First-principles data

We ran PBEsol+DMFT at 600 K with a fixed double counting, paramagnetic on Ta2Co [I4/mcm] and found that its gap in the paramagnetic DMFT spectral function is 0.0 eV, its DMFT mass enhancement is 1.10, its Sommerfeld coefficient γ per formula unit from DMFT is 5.9 mJ/(mol K²), its maximum root-mean-square z component of the instantaneous local moment in DMFT is 1.43 Bohr magnetons and its largest PM-state long-lived site magnetic moment along one axis calculated with DMFT is 0.10 Bohr magnetons. Experimentally, it has a band gap of 0 eV (C16, a metal, no gap).
When Ir$_2$SrGe$_2$ [I4/mmm, No. 139] is calculated with DFT-r2SCAN, the crystallographic density D$_x$ is 10.77 g cm⁻³, the formation energy ΔE$_{cp}$ relative to the most competing phases is -96 meV per atom, the E$_{coh}$ is 5.48 eV per atom and the density of states at the Fermi level is 0.23 per eV per atom.
When a (123)-oriented Ga$_5$AuTi$_6$ surface [Immm, No. 71] is calculated with DFT-r2SCAN, the workfunction is 4.3 eV.
When the (11-23) surface of V3Ru4Si [R-3m] is calculated with DFT-r2SCAN, the γ$_{surf}$ is 2.7 J/m².
We ran PBEsol+DMFT at 600 K with a fixed double counting, paramagnetic on Be$_4$Pt$_5$Ti [P4/mmm, No. 123] and found that its gap in the paramagnetic DMFT spectral function is 0.0 eV, its DMFT mass enhancement is 1.15, its Sommerfeld coefficient γ per formula unit from DMFT is 8.9 mJ/(mol K²), its instantaneous on-site magnetic moment m$_{inst}$ (DMFT) is 1.621 Bohr magnetons and its DMFT local moment m$_{loc}$ on long timescales is 0.24 Bohr magnetons.
We ran r2SCAN+rVV10 on Mg$_2$Al$_2$SiO$_9$H$_4$ [P2$_1$, No. 4] and found that its crystallographic density D$_x$ is 2.76 g cm⁻³, its formation energy ΔE$_{cp}$ relative to the most competing phases is -13 meV per atom and its E$_{coh}$ is 5.38 eV per atom. Experimentally, Mg2Al2SiO9H4 (amesite) has a density of 2.8 g/cm³ (specific gravity).
We ran DFT-r2SCAN on CoMoTi$_4$ [P$\bar{3}$m1, No. 164] and found that its E$_{form}$ is -0.1 eV per atom.
We ran DFT-r2SCAN on δ-Ni$_3$Sb and found that its E$_{form}$ is -0.1 eV per atom. In the lab, it shows a formation enthalpy of -75.3 kJ/mol (δ).
When Ta$_4$Li$_2$O$_{11}$ [R$\bar{3}$c, No. 167] is calculated with G0W0 with the Bethe-Salpeter equation (from r2SCAN) (remark: estimated for the indirect exciton, with the direct one at 4.91 eV), the computed optical bandgap at the G0W0/BSE level is 4.76 eV.
When MgBF$_5$ [C2/c, No. 15] is calculated with DFT-r2SCAN, the E$_{form}$ is -3.4 eV per atom.
When a (001)-oriented perovskite VCeO$_3$ surface [Pnma, No. 62] is calculated with DFT-r2SCAN, the γ$_{surf}$ is 1.4 J/m².
When MgCdTi2O6 [R3] is calculated with DFT-r2SCAN, the crystallographic density D$_x$ is 4.97 g cm⁻³, the formation energy ΔE$_{cp}$ relative to the most competing phases is 10 meV per atom and the E$_{coh}$ is 5.80 eV per atom.
When MgCdZn2Te4 [I-42m] is calculated with DFT-r2SCAN, the bulk elastic modulus is 44 GPa.
When the (120) surface of BaO3 [Aea2] is calculated with DFT-r2SCAN (remark: may be polar), the γ$_{surf}$ is 0.7 J/m².
When a (111)-oriented Al$_3$Ti$_{10}$Sb$_3$ surface [Fmm2, No. 42] is calculated with DFT-r2SCAN, the γ$_{surf}$ is 1.7 J/m².
When CoSc$_3$P$_2$ [Pnma, No. 62] is calculated with PBEsol+DMFT at 600 K with a fixed double counting, the magnetic-ion PDOS normalized to the total DOS at the poorer DMFT gap edge (0 when the gap is absent or determined by a wide band) is 0.00 %.
We ran DFT-r2SCAN on AlMn$_8$ [Fmmm, No. 69] and found that its crystallographic density D$_x$ is 6.04 g cm⁻³, its formation energy ΔE$_{cp}$ relative to the most competing phases is 29 meV per atom, its E$_{coh}$ is 3.32 eV per atom and its density of states at the Fermi level is 0.44 per eV per atom.
We ran the RPA on the bulk modulus (on r2SCAN's orbitals) on ordered InSb$_{0.5}$P$_{0.5}$ [I$\bar{4}$2d, No. 122] and found that its RPA bulk modulus is 57 GPa.
When KHCO$_2$ [Cmcm, No. 63] is calculated with diffusion Monte Carlo on cohesion (with LDA's fixed nodes), the DMC cohesive energy is 4.64 eV per atom.
When a (10$\bar{1}$4)-oriented Co$_8$MgSc$_3$ surface [R3m, No. 160] is calculated with DFT-r2SCAN, the γ$_{surf}$ is 2.0 J/m².
We ran DFT-r2SCAN on TiZr$_2$N$_2$ [R$\bar{3}$m, No. 166] and found that its bulk elastic modulus is 194 GPa.
When V$_3$K$_2$O$_8$ [P4bm, No. 100] is calculated with DFT-r2SCAN (remark: the magnetic order is undecided), the maximum local magnetic moment is 0.61 Bohr magnetons, the saturation magnetization is 0.06 T and the energy gain of the FM state over the most stable alternative spin configuration is 0.0 meV per magnetic atom. Experimentally, it has an ordered moment of 0.72 μB (single crystal, for V, 1.6 K, single-crystal neutron diffraction).
We ran DFT-HSE06 on SeOF$_9$As [Pnma, No. 62] and found that its computed min. direct gap is 4.62 eV.
We ran DFT-r2SCAN on BiSr$_6$O$_8$ [Fm$\bar{3}$m, No. 225] and found that its strain at ultimate tensile strength (UTS) is 24 % and its [100] ideal tensile strength is 10.83 GPa.
We ran DFT-HSE06 on V$_2$Si$_2$O$_7$ [P$\bar{1}$, No. 2] and found that its maximum local magnetic moment is 1.54 Bohr magnetons, its saturation magnetization is 0.00 T and its energy gain of the FM state over the most stable alternative spin configuration is -7 meV per magnetic atom.
We ran DFT-r2SCAN on a (10$\bar{1}$2)-oriented ZrY$_2$N$_3$ surface [P$\bar{3}$m1, No. 164] and found that its γ$_{surf}$ is 1.3 J/m².
We ran DFT-r2SCAN on Al$_5$FeMn$_4$ [P4/mmm, No. 123] and found that its crystallographic density D$_x$ is 4.99 g cm⁻³, its formation energy ΔE$_{cp}$ relative to the most competing phases is 12 meV per atom, its E$_{coh}$ is 3.86 eV per atom and its density of states at the Fermi level is 0.46 per eV per atom.
We ran DFT-r2SCAN on a (001)-oriented Sn$_2$GaGd surface [Cmcm, No. 63] and found that its γ$_{surf}$ is 0.8 J/m².
We ran DFT-r2SCAN on franklinite (Fe$_2$ZnO$_4$) and found that its bulk elastic modulus is 183 GPa. As measured, Fe2ZnO4 (Fd-3m) has a bulk modulus of 174 GPa (powder, synchrotron X-ray diffraction in He or Ne).
We ran DD-RSH-CAM with spin-orbit coupling on Mg2TeO5 [C2/c] and found that its computed DD-RSH-CAM direct–fundamental gap difference E$_g$,dir − E$_g$ is 0.17 eV.
When a (331)-oriented ordered Mg$_{0.25}$Zn$_{0.75}$S surface [P$\bar{4}$3m, No. 215] is calculated with DFT-r2SCAN, the γ$_{surf}$ is 0.8 J/m².
We ran DFT-HSE06 on Sc$_2$YN$_3$ [P$\bar{3}$m1, No. 164] and found that its computed min. direct gap is 1.76 eV.